Compound, Space group, System, lab value, Method, Remark, Result
KRhS2, P-3m1, -, -, rev-vdW-DF2, without LO-TO splitting, highest-frequency Γ mode without LO–TO splitting 324 1/cm
Mg3ZnO4, P-6m2, +0.75% biaxial strain in the (0001) plane, -, r2SCAN, -, computed E_g (direct) 3.310 eV
TiPt2Se4Te2, P-3m1, +2% uniaxial strain along [11-20], -, HSE06+D3(BJ), -, density of states within about 0.2 eV of the Fermi energy 0.175 states/eV per atom; electron spin polarization in an energy window around E_F 48.02 %; largest local spin magnetic moment μ_spin 0.386 μB; E_strain 2.236 meV atom⁻¹; uniaxial tensile stress (negative in compression) 1.966 GPa
HfMo2Ta, P4/mmm, -, -, r2SCAN, -, density of states within about 0.2 eV of the Fermi energy 1.209 states/eV per atom; Fermi velocity averaged over the Fermi surface 4.644 10⁵ m/s; polarization-averaged intraband plasma energy 7.496 eV; ab-plane unscreened plasma frequency 7.574 eV; c-axis Drude plasma frequency 7.338 eV; (ρλ)_avg over directions 5.317 10⁻¹⁶ Ω m²
HfSeTe, P-3m1, -, -, optB88-vdW, -, density of states within about 0.2 eV of the Fermi energy 0.241 states/eV per atom
wolframite-type gallium tantalate, -, uniaxial strain ε = -0.5% along [100], -, PBEsol, without LO-TO splitting, highest-frequency Γ mode without LO–TO splitting 823 1/cm
Ga2ZnZr, P4/mmm, under 1.5 GPa, -, r2SCAN, -, unit-cell parameter a 4.052 angstrom; lattice constant c 3.973 angstrom; crystal density 7.536 g/cm3; average nearest-neighbor distance 2.837 angstrom
Ag2CdGeSe2Te2, Fmm2, -, -, PBEsol, -, average volume per atom 28.4 Å³/atom
ordered Mg0.5Zn0.5O, P3m1, ε_biax = -2% in the (0001) plane, "Mg0.5Zn0.5O (alloy, P63mc): band gap 4.5 eV (film)", SCAN, -, computed energy gap 2.04 eV
MoSi6Ta2, C222, -, -, PBEsol, -, Debye characteristic temperature from elastic data 587.5 K
Bi2CdSi, I-42d, -, -, PET-OMat-S (machine-learned potential), without LO-TO splitting, highest-frequency Γ mode without LO–TO splitting 280 1/cm
AsBa2KO5, Immm, -, -, SevenNet-l3i5 (machine-learned potential), -, shear modulus (VRH average) 29.15 GPa; modulus of elasticity (Hill average) 75.35 GPa; ν_VRH 0.292; longitudinal wave speed c_L in a polycrystal 4.442 km s⁻¹; polycrystalline transverse sound velocity 2.406 km s⁻¹; Debye characteristic temperature from elastic data 309.9 K
Cu2HfP2, P-3m1, -, -, LDA, -, average volume per atom 14.4 Å³/atom
AuInTe2, P1, -, -, r2SCAN+D3(BJ), -, max. Γ phonon freq. (computed cell) 179.1 1/cm
Cu3Au-type MnNi3, -, -, volume 11.60 Å³/atom (diffraction), revTPSS, -, average volume per atom 10.8 Å³/atom
S3SeVW, P3m1, -, -, MACE-MPA-0 (machine-learned potential), doubtful: it includes the strain energy of another functional's geometry, formation energy per atom -0.75 eV/atom